DFT results

With PET-OMat-S (machine-learned potential), we obtain for ordered Hf0.5Ti0.5C in P4/mmm a mean atomic volume of 11.5 Å³/atom.

When IrO2 (P42/mnm) is measured, the volume is 10.68 Å³/atom (diffraction). With DFT-PBEsol, we obtain for rutile iridium(IV) oxide a mean atomic volume of 10.5 Å³/atom.

Measurements on CsF (Fm-3m) find a highest zone-centre phonon of 127 cm⁻¹ (film, far-infrared transmission). Calculations on rock-salt caesium fluoride in Fm-3m (under 2 GPa) with DFT-PBEsol (remark: without LO-TO splitting) yield a highest Γ-point phonon frequency of 143 1/cm.

With HSE06@PBE, we obtain for ordered Ge0.5Si0.5C in P-4m2 (+1% uniaxial strain parallel to [001]) a theoretical smallest valence-to-conduction band gap at the same k-point of 2.687 eV.

Calculations on zinc-blende beryllium monosulfide (+1.6% uniaxial strain parallel to [111]) with DFT-PBEsol (remark: without LO-TO splitting) yield a highest Γ-point phonon frequency of 574 1/cm.

With DFT-PBEsol, we obtain for Ta2NbN3 (tantalum niobium nitride) in R32 (biaxially strained by +3.6% in the (0001) plane) (remark: without LO-TO splitting) a highest Γ-point phonon frequency of 535 1/cm.

Calculations on Ag2CuAl intermetallic in I-4m2 with SevenNet-l3i5 (machine-learned potential) yield a C11 of 106.3 GPa, a C12 of 111.1 GPa, a C13 of 90.44 GPa, a C33 of 116.4 GPa and a C44 of 16.19 GPa.

With DFT (LDA), we obtain for half-Heusler HfPtGe a C44 of 84.93 GPa, a Poisson's ratio (Voigt–Reuss–Hill average) of 0.328, an aggregate compressional wave velocity V_P of 4.463 km/s, a speed of sound (shear waves, polycrystal) of 2.260 km/s and a Debye temperature from elastic constants of 284.5 K.

Calculations on titanium trialuminide in P4/mmm with DFT-PBEsol yield a frequency of the lowest Γ-point optical mode (negative values denote imaginary frequencies) of 102.4 1/cm.

Experiment gives Y2C (R-3m) a volume of 22.71 Å³/atom (diffraction). Calculations on yttrium hypocarbide electride in R-3m with DFT-r2SCAN yield a mean atomic volume of 23.2 Å³/atom.

With DFT-r2SCAN, we obtain for rock-salt titanium(III) nitride in Fm-3m (under 10 GPa) a mean density of states in a window of roughly ±0.2 eV centred on E_F of 0.393 states/eV per atom and an average electron speed at the Fermi level of 7.521 10⁵ m/s.

In the lab, InP (cubic (-43m), F-43m) at ambient pressure shows a band gap of 1.35 eV. With DFT (LDA), we obtain for zinc-blende InP in F-43m (at 3 GPa) a theoretical smallest valence-to-conduction band gap at the same k-point of 0.765 eV.

With DFT-PBEsol, we obtain for chalcopyrite silver thioaluminate in I-42d a bulk elastic modulus of 75 GPa.

With optB88-vdW, we obtain for ZrIr3 intermetallic in Pm-3m (with the lattice vectors of TaIr3) a mean density of states in a window of roughly ±0.2 eV centred on E_F of 0.671 states/eV per atom and an average electron speed at the Fermi level of 5.337 10⁵ m/s.

Calculations on TaNbN2 in P4/mmm (on the lattice of TaNbC2) with DFT-PBEsol yield an out-of-plane (c-axis) ρλ product of 5.237 10⁻¹⁶ Ω m².

With DFT-PBEsol, we obtain for Ta2WCN2 in P3m1 a C33 of 874.6 GPa, a C44 of 264.3 GPa, a Drude ħω_p (rms average over x, y and z) of 1.588 eV, a free-carrier plasma energy in the ab plane of 1.781 eV, a Drude plasma frequency for light polarized along c of 1.103 eV and a mean ρ_0 × λ over crystal directions of 64.45 10⁻¹⁶ Ω m².

Calculations on BeZnSeTe in R3m (+1% uniaxial strain parallel to [0001]) with HSE06@PBE yield a theoretical VBM–CBM gap of 2.30 eV.

As measured, CuAlO2 (R-3m) at ambient pressure has a volume of 10.04 Å³/atom (diffraction). With rigid-ion Morse (force field), we obtain for delafossite CuAlO2 in R-3m (at 4 GPa) a mean atomic volume of 9.6 Å³/atom.

When unstrained PbSe (Fm-3m) is measured, the volume is 28.45 Å³/atom (120 K, diffraction). With PBEsol+SOC, we obtain for rock-salt lead monoselenide in Fm-3m (biaxially strained by -0.8% in the (001) plane) a mean atomic volume of 27.7 Å³/atom.

With CHGNet 0.3.0 (machine-learned potential), we obtain for PtCoO2 in R-3m (+4.5% biaxial strain in the (0001) plane, other dimensions held) a strain energy of 21.07 meV atom⁻¹ and an average in-plane stress (tensile positive) of 1.919 GPa.

With DFT (LDA), we obtain for Mg3PbSe4 (magnesium lead selenide) in P-43m a formation energy from the elements of -0.94 eV atom⁻¹.

Experimentally, Ir (Fm-3m) has a Debye temperature of 420 K (low-temperature value). Calculations on fcc Ir in Fm-3m with DFT-PBEsol yield a Debye temperature from elastic constants of 449.9 K.

With CHGNet 0.3.0+D3(BJ) (machine-learned potential), we obtain for B3 beryllium telluride (under uniaxial strain of +1% in the [111] direction, other dimensions fixed) a strain energy of 1.473 meV atom⁻¹ and a σ (uniaxial, tension positive) of 1.672 GPa.

With PET-MAD-S 1.6 (machine-learned potential), we obtain for TiRhAl2 in P3m1 a bulk elastic modulus of 118 GPa.